First-principles data

## Ca3ZnO4 in #221
DFT-PBEsol results
bulk elastic modulus: 125 GPa

## AuNi in #221
PBEsol+DMFT results
max. long-lived d moment (PM state): 0.391 Bohr magnetons
largest unscreened (instantaneous) d-shell local moment: 1.010 Bohr magnetons
effective mass enhancement: 2.669

## GaAl3N4 in P-43m, +1.5% biaxial strain in the (001) plane, other dimensions held
RS-DDH results
theoretical minimum direct energy gap: 4.882 eV
measured: Al0.75Ga0.25N (alloy, wurtzite, P63mc): band gap = 5.25 eV (film, 300 K, deep-UV photoluminescence)

## CaBiAsO6 in #149
r2SCAN+D3(BJ) results
remark: without LO-TO splitting
ω_max(Γ): 670 cm-1

## Zn3SSe2 in I-4m2
Stillinger-Weber (force field) results
cell volume per atom: 21.9 Å3/atom

## Sc9Ni2Pd in #71
BEEF-vdW results
ΔH_f: -0.29 eV/atom

## zinc blende AlP in #216, shear strain of +4.5% between the [110] and [001] directions
PET-OMat-S (machine-learned potential) results
strain energy: 8.003 meV per atom
shearing stress: 2.733 GPa

## CsNdO2 in R-3m, at 4 GPa
vdW-DF2 results
lowest optical phonon frequency at Γ (imaginary shown as negative): 53.65 cm-1

## Pt2SSe3 in Cm
rVV10 results
lowest optical phonon frequency at Γ (imaginary shown as negative): 86.89 cm-1

## NbCo2 in #227
PET-OMat-S (machine-learned potential) results
cell volume per atom: 12.6 Å3/atom
measured: volume = 12.95 Å³/atom (diffraction)

## Sc2NiAl8 in P4/mmm
DFT-PBEsol results
DOS within ~0.4 eV of E_F: 0.320 states/eV per atom
shear modulus (VRH average): 74.15 GPa
Young's modulus E in the Hill approximation: 178.0 GPa
elastic modulus C11: 206.6 GPa
elastic modulus C12: 37.78 GPa
elastic modulus C13: 49.44 GPa

## Ta3W5 in #229
DFT-r2SCAN results
cell parameter a: 6.426 angstrom
D_calc: 18.30 g/cm3
average nearest-neighbor distance: 2.782 angstrom

## Mg2Al2Se3Te2 in P-3m1
PET-OMAD-S+D3(BJ) (machine-learned potential) results
lowest optical phonon frequency at Γ (imaginary shown as negative): 32.44 cm-1
isotropic average of the lattice thermal conductivity tensor at 300 K: 4.107 W m-1 K-1
lattice thermal conductivity perpendicular to the c axis at 300 K: 5.265 W m-1 K-1
c-axis phonon thermal conductivity κ_ph at T = 300 K: 1.790 W m-1 K-1
directionally averaged lattice thermal conductivity at 300 K without isotope scattering: 4.234 W m-1 K-1

## RbGaTe2 in #140
DFT-HSE06 results
theoretical minimum direct energy gap: 1.957 eV

## TaAs in #109, uniaxial [001] strain of +1.5%
HISS results
strain energy: 2.806 meV per atom
σ_uniaxial (tensile > 0): 3.516 GPa

## zinc-blende MgSe in F-43m, +2.4% biaxial strain in the (111) plane
DFT-PBEsol results
theoretical minimum direct energy gap: 2.224 eV
measured: unstrained MgSe (zinc blende, F-43m): band gap = 4.05 eV (300 K)

## Cs2BaH4 in #139
DFT-PBEsol results
cell volume per atom: 28.6 Å3/atom

## MoPtNi2 in #119
DFT-r2SCAN results
ΔH_f: -0.17 eV/atom

## WMnFeAl in #216, -1% isotropic strain within the (001) plane
BEEF-vdW results
remark: without LO-TO splitting
ω_max(Γ): 360 cm-1

## RbNaMg2As2 in #99
PBEsol+D3(BJ) results
ΔH_f: -0.69 eV/atom

## LaAu4In in #216, with the lattice vectors of LaCu4In
MACE-MPA-0 (machine-learned potential) results
remark: without LO-TO splitting
ω_max(Γ): 317 cm-1

## CaO, uniaxial [110] strain of +1.6%
DFT-PBEsol results
lowest optical phonon frequency at Γ (imaginary shown as negative): 260.3 cm-1
mean clamped-ion dielectric constant: 3.849
directionally averaged long-wavelength refractive index: 1.962
measured: unstrained CaO (Fm-3m): refractive index = 1.83 (at 589.3 nm, 293 K); unstrained CaO (rock-salt, Fm-3m): electronic permittivity = 3.3

## W2SSe3 in P3m1
DFT-HSE06 results
theoretical band gap: 1.41 eV

## B20 MnSi in #198
DFT-r2SCAN results
lowest optical phonon frequency at Γ (imaginary shown as negative): 193.4 cm-1